First-principles data

| Compound | Symmetry | measured | Functional | Result |
|---|---|---|---|---|
| ZnCN2 | R-3m | ZnCN2 (I-42d): volume 13.16 Å³/atom (293 K, diffraction) | rVV10 | volume per atom 11.0 A^3/atom |
| Ba2PI | #166 | - | PBEsol | computed bandgap energy 1.12 eV |